O substituting for N (site 1 of 3) in YSc3In2N6 (C2) (1 in 18) was studied in DFT-r2SCAN, where its lattice constant a equals 5.668 Å, its lattice constant b equals 9.857 Å, its lattice constant c equals 5.629 Å, its mean distance from the doped site to its 6 nearest neighbours equals 2.370 Å and its change in volume per atom equals -0.060 %.
Hf incorporated on the Nb sublattice (site 1 of 4) in Ta2Nb7 (C2/m) (substituted fraction x = 1/28) was studied in DFT-r2SCAN, where its lattice constant a equals 13.67 Å, its lattice constant b equals 4.690 Å, its lattice constant c equals 5.477 Å, its mean distance from the doped site to its 8 nearest neighbours equals 2.933 Å and its change in volume per atom equals 0.560 %.
Nb3Mo3SnGe (R3) was studied in DFT-r2SCAN, where its lattice constant a equals 7.228 Å and its lattice constant c equals 8.873 Å.
WP2 (C2/m) was studied in DFT-r2SCAN, where its lattice constant a equals 8.485 Å, its lattice constant b equals 3.189 Å and its lattice constant c equals 7.474 Å. Experimentally, it has a = 8.49, b = 3.162, c = 7.456 Å (alpha, monoclinic OsGe2-type, single crystal, single-crystal X-ray diffraction, on the paper's own axes).
Ba3CaNi (R-3m) was studied in DFT-PBEsol, where its lattice constant a equals 8.554 Å and its lattice constant c equals 10.45 Å.
Sn substituting for Ga (4-fold site) in KGa3 (F222) (1 in 18) was studied in DFT-r2SCAN, where its lattice constant a equals 8.783 Å, its lattice constant b equals 8.969 Å, its lattice constant c equals 14.95 Å, its mean distance from the doped site to its 4 nearest neighbours equals 2.639 Å and its change in volume per atom equals 2.963 %.
Sn incorporated on the Al sublattice in Sc3RhAl3Si2 (P-62m) (substituted fraction x = 1/9) was studied in DFT-r2SCAN, where its lattice constant a equals 6.649 Å, its lattice constant c equals 4.058 Å, its mean distance from the doped site to its 12 nearest neighbours equals 2.930 Å and its change in volume per atom equals 1.479 %.
Ti incorporated on the Y sublattice (16-fold site) in Y3Zn2Al7 (C2/m) (substituted fraction x = 1/9) was studied in DFT-r2SCAN, where its lattice constant a equals 9.498 Å, its lattice constant b equals 5.482 Å, its lattice constant c equals 9.105 Å, its mean distance from the doped site to its 16 nearest neighbours equals 3.209 Å and its change in volume per atom equals -1.801 %.
Sc4CS3 (Cmmm) was studied in DFT-r2SCAN, where its lattice constant a equals 7.301 Å, its lattice constant b equals 10.22 Å, its lattice constant c equals 3.561 Å, its density equals 3.600 g/cm³, its mean distance to the nearest neighbour equals 2.446 Å and its mean distance from Sc to its 6 nearest neighbours equals 2.559 Å.
Cd incorporated on the Tl sublattice (site 1 of 2) in AcYTl2Se4 (P2/m) (substituted fraction x = 1/8) was studied in DFT-r2SCAN, where its lattice constant a equals 7.569 Å, its lattice constant b equals 4.358 Å, its lattice constant c equals 8.047 Å, its mean distance from the doped site to its 6 nearest neighbours equals 3.207 Å and its change in volume per atom equals -1.186 %.
Within DFT-r2SCAN, Ru incorporated on the Cu sublattice in chalcopyrite copper thiogallate (substituted fraction x = 1/10) is found to have a lattice constant a of 5.333 Å, a lattice constant c of 10.54 Å, a mean distance from the doped site to its 4 nearest neighbours of 2.373 Å and a change in volume per atom of 0.790 %.
Within DFT-r2SCAN, WC-type MoN (P-6m2) is found to have a lattice constant a of 2.865 Å, a lattice constant c of 2.846 Å, a density of 9.025 g/cm³, a mean distance to the nearest neighbour of 2.182 Å and a mean distance from Mo to its 6 nearest neighbours of 2.182 Å. Measurements on MoN (P-6m2) find a = 2.86, c = 2.804 Å (WC type). Measurements on MoN (hexagonal) find a density of 9.2 g/cm³ (298 K).
Within DFT-r2SCAN, vanadium incorporated on the Cr sublattice in CrMnAl (I4mm) (substituted fraction x = 1/9) is found to have a lattice constant a of 2.855 Å, a lattice constant c of 8.736 Å, a mean distance from the doped site to its 13 nearest neighbours of 2.619 Å and a change in volume per atom of 0.775 %.
Ta incorporated on the vanadium sublattice in VNi3Se4 (P-43m) (substituted fraction x = 1/4) was studied in DFT-r2SCAN, where its lattice constant a equals 5.413 Å, its mean distance from the doped site to its 4 nearest neighbours equals 2.481 Å and its change in volume per atom equals 0.811 %.
KHBrI (Pm) was studied in DFT-PBEsol, where its lattice constant a equals 4.831 Å, its lattice constant b equals 4.650 Å and its lattice constant c equals 6.789 Å.
Ga incorporated on the In sublattice in Mg2Ag3In (Cmmm) (doped with 25% gallium) was studied in DFT-r2SCAN, where its lattice constant a equals 4.703 Å, its lattice constant b equals 14.10 Å, its lattice constant c equals 6.615 Å, its mean distance from the doped site to its 14 nearest neighbours equals 3.047 Å and its change in volume per atom equals -1.404 %.
Within DFT-r2SCAN, Co3Al4 (C2/m) is found to have a lattice constant a of 6.931 Å, a lattice constant b of 4.001 Å, a lattice constant c of 6.803 Å, a density of 5.330 g/cm³, a mean distance to the nearest neighbour of 2.408 Å and a mean distance from Al to its 11 nearest neighbours of 2.604 Å.
Co incorporated on the Sn sublattice in hexagonal PtSn (substituted fraction x = 1/16) was studied in DFT-PBEsol, where its lattice constant a equals 4.095 Å, its lattice constant c equals 5.443 Å, its mean distance from the doped site to its 6 nearest neighbours equals 2.655 Å and its change in volume per atom equals -1.293 %.
SrPt2GaGe (P4/nmm) was studied in DFT-r2SCAN, where its lattice constant a equals 4.359 Å and its lattice constant c equals 10.38 Å.
Zr5Ti3N8 (Cmm2) was studied in DFT-r2SCAN, where its lattice constant a equals 6.323 Å, its lattice constant b equals 8.945 Å and its lattice constant c equals 6.315 Å.
Within DFT-HSE06, Cd incorporated on the Mg sublattice in magnesium aluminium oxide (I41/amd) (substituted fraction x = 1/4) is found to have a lattice constant a of 5.766 Å, a lattice constant c of 8.169 Å, a mean distance from the doped site to its 4 nearest neighbours of 2.078 Å and a change in volume per atom of 3.018 %.
Within DFT-r2SCAN, N substituting for Se (next to 1 Ag, 2 Sc and 1 Zr) in ScAgZrSe4 (Imma) (1 in 32) is found to have a lattice constant a of 7.886 Å, a lattice constant b of 7.880 Å, a lattice constant c of 11.18 Å, a mean distance from the doped site to its 4 nearest neighbours of 2.138 Å and a change in volume per atom of -1.950 %.
Within DFT-r2SCAN, BaSr7Ti8O24 (Pm-3m) is found to have a lattice constant a of 7.848 Å.
Pd2ZnIn (Fm-3m) was studied in DFT-r2SCAN, where its lattice constant a equals 6.317 Å.
Tl incorporated on the Sn sublattice in rock salt stannous telluride (substituted fraction x = 1/16) was studied in DFT-PBEsol, where its lattice constant a equals 6.284 Å, its mean distance from the doped site to its 6 nearest neighbours equals 3.204 Å and its change in volume per atom equals -0.299 %.
Pt incorporated on the Ru sublattice in MgLa4Ru (F-43m) (substituted fraction x = 1/4) was studied in DFT-r2SCAN, where its lattice constant a equals 14.38 Å, its mean distance from the doped site to its 6 nearest neighbours equals 3.017 Å and its change in volume per atom equals 1.327 %.
Nb substituting for Zr in ZrTiPd2Cu2In2 (P-4m2) (1 in 4) was studied in DFT-r2SCAN, where its lattice constant a equals 4.504 Å, its lattice constant c equals 6.425 Å, its mean distance from the doped site to its 14 nearest neighbours equals 2.947 Å and its change in volume per atom equals -0.792 %.
Within DFT-r2SCAN, MgZnSnO4 (Imma) is found to have a lattice constant a of 6.046 Å, a lattice constant b of 6.230 Å and a lattice constant c of 8.696 Å.
Ag5Se (P-62m) was studied in DFT-r2SCAN, where its lattice constant a equals 5.123 Å and its lattice constant c equals 4.771 Å.
Within DFT-PBEsol, Cl incorporated on the S sublattice in CsGdS2 (P63/mmc) (substituted fraction x = 1/16) is found to have a lattice constant a of 4.087 Å, a lattice constant c of 15.81 Å, a mean distance from the doped site to its 3 nearest neighbours of 2.905 Å and a change in volume per atom of 0.345 %.
Within DFT-PBEsol, a slab cut parallel to the (010) plane of Sc5HfZn6 (approx. thickness: 14 Å, orientation: {110} (parent cubic basis)) is found to have a lattice constant a of 4.656 Å, a lattice constant b of 6.571 Å, a mean distance to the nearest neighbour of 2.821 Å and a height between the outermost atoms of 11.73 Å.
TaMoCo5Pt (Amm2) was studied in DFT-PBEsol, where its lattice constant a equals 4.137 Å, its lattice constant b equals 5.254 Å and its lattice constant c equals 8.866 Å.